Calculated properties

- RuIr3O8 (space group R-3): SevenNet-0 (machine-learned potential) min. optical phonon freq. at Γ (imag. as negative) 103.3 cm^-1
- sulphur (space group P3121), (11-20) biaxial strain, ε = +1.6%: PBE+D4 min. optical phonon freq. at Γ (imag. as negative) 142.4 cm^-1
- ordered Sn0.5Ge0.5S (space group P4/mmm): DFT-PBE min. optical phonon freq. at Γ (imag. as negative) -168.5 cm^-1
- CsTi2CP (space group P4mm): DFT-PBEsol min. optical phonon freq. at Γ (imag. as negative) 55.14 cm^-1
- ordered ScIn0.5Al0.5O3 (space group R3): MACE-MPA-0 (machine-learned potential) min. optical phonon freq. at Γ (imag. as negative) 165.2 cm^-1
- K2PdC2 (space group P-3m1): DFT-PBEsol min. optical phonon freq. at Γ (imag. as negative) 54.56 cm^-1, average electronic part of the relative permittivity 5.605, zero-frequency electronic refractive index (directional average) 2.368
- Ge3N4 (space group I-43d): DFT-PBE min. optical phonon freq. at Γ (imag. as negative) 144.6 cm^-1, average electronic part of the relative permittivity 5.881, zero-frequency electronic refractive index (directional average) 2.425, optical anisotropy Δn (n_e − n_o) 0.000; vs experiment: Ge3N4 (Fd-3m): refractive index 2.4 (Brillouin scattering combined with laser ultrasonics)
- cubic perovskite BaMoO3, at a pressure of 15 GPa: DFT-PBE min. optical phonon freq. at Γ (imag. as negative) 155.1 cm^-1
- ZnCuSi (space group P-62m): SevenNet-0 (machine-learned potential) min. optical phonon freq. at Γ (imag. as negative) 48.53 cm^-1
- MoSeTe, sheet, +2.4% biaxial strain in its plane: DFT-PBEsol min. optical phonon freq. at Γ (imag. as negative) 136.1 cm^-1
- ordered In0.5Ga0.5S, sheet: DFT-PBEsol min. optical phonon freq. at Γ (imag. as negative) 53.37 cm^-1
- La2FeAlO6 (space group R-3): PET-OMat-S (machine-learned potential) min. optical phonon freq. at Γ (imag. as negative) 46.53 cm^-1
- TiSiC2 (space group R3m): DFT-PBE min. optical phonon freq. at Γ (imag. as negative) 165.1 cm^-1
- rutile (titania), -3% biaxial strain parallel to (001), zero out-of-plane strain: Buckingham (force field) min. optical phonon freq. at Γ (imag. as negative) 25.28 cm^-1
- NaTa3O8 (space group Pmmn): SevenNet-0+D3(BJ) (machine-learned potential) min. optical phonon freq. at Γ (imag. as negative) 52.53 cm^-1
- 2H-carborundum, shear strain of +2.25% between the [1-100] and [0001] directions: DFT-PBEsol min. optical phonon freq. at Γ (imag. as negative) 253.2 cm^-1, average electronic part of the relative permittivity 7.164, zero-frequency electronic refractive index (directional average) 2.677; vs experiment: unstrained SiC (2H, P63mc): electronic permittivity 6.84 (along c), refractive index 2.6686 (at 500 nm)
- ordered Hf0.5Zr0.5S2 (space group P-4m2): MACE-MPA-0 (machine-learned potential) min. optical phonon freq. at Γ (imag. as negative) 40.28 cm^-1
- Sc3AlC (space group Pm-3m), with the lattice vectors of Ti3AlC: DFT-PBEsol min. optical phonon freq. at Γ (imag. as negative) 180.1 cm^-1
- GaS, sheet: DFT-PBE min. optical phonon freq. at Γ (imag. as negative) 68.35 cm^-1
- In2O2Te (space group I4/mmm): MACE-MPA-0 (machine-learned potential) min. optical phonon freq. at Γ (imag. as negative) -50.93 cm^-1
- EuSn3 (space group Pm-3m): SevenNet-l3i5 (machine-learned potential) (remark: not the ground state) min. optical phonon freq. at Γ (imag. as negative) 34.28 cm^-1
- AgLaTa2O7 (space group P4/mmm): SevenNet-l3i5 (machine-learned potential) min. optical phonon freq. at Γ (imag. as negative) -70.86 cm^-1
- α-gallium(III) nitride, +2.4% biaxial strain parallel to (11-20), zero out-of-plane strain: DFT-PBE min. optical phonon freq. at Γ (imag. as negative) 137.6 cm^-1
- ordered W0.75Mo0.25Se1.5Te0.5 (space group Pmm2): PET-OMat-S+D3(BJ) (machine-learned potential) min. optical phonon freq. at Γ (imag. as negative) 21.93 cm^-1
- FePd3 (space group Pm-3m), with the lattice vectors of FeCo3: DFT-r2SCAN min. optical phonon freq. at Γ (imag. as negative) 225.9 cm^-1
- 2H-zinc(II) selenide: Stillinger-Weber (force field) min. optical phonon freq. at Γ (imag. as negative) 77.06 cm^-1
- NbP (space group I41md), +3% biaxial strain in the (110) plane: DFT-PBEsol min. optical phonon freq. at Γ (imag. as negative) 174.0 cm^-1
- ordered Ga0.75Al0.25Sb (space group P-4m2): PET-OMAD-S (machine-learned potential) min. optical phonon freq. at Γ (imag. as negative) 49.02 cm^-1
- LiLaSn2O6 (space group Fm-3m): DFT-PBE min. optical phonon freq. at Γ (imag. as negative) -245.5 cm^-1, average electronic part of the relative permittivity 4.586, zero-frequency electronic refractive index (directional average) 2.141, optical anisotropy Δn (n_e − n_o) 0.000
- wurtzite magnesium telluride, (10-10) biaxial strain, ε = +1.5%: DFT-PBE min. optical phonon freq. at Γ (imag. as negative) 40.24 cm^-1, average electronic part of the relative permittivity 5.488, zero-frequency electronic refractive index (directional average) 2.343
- BaCaZrTiO6 (space group F-43m): DFT-PBEsol min. optical phonon freq. at Γ (imag. as negative) -163.8 cm^-1, average electronic part of the relative permittivity 5.537
- bismuth antimonide (space group R3m): DFT-PBE min. optical phonon freq. at Γ (imag. as negative) 89.85 cm^-1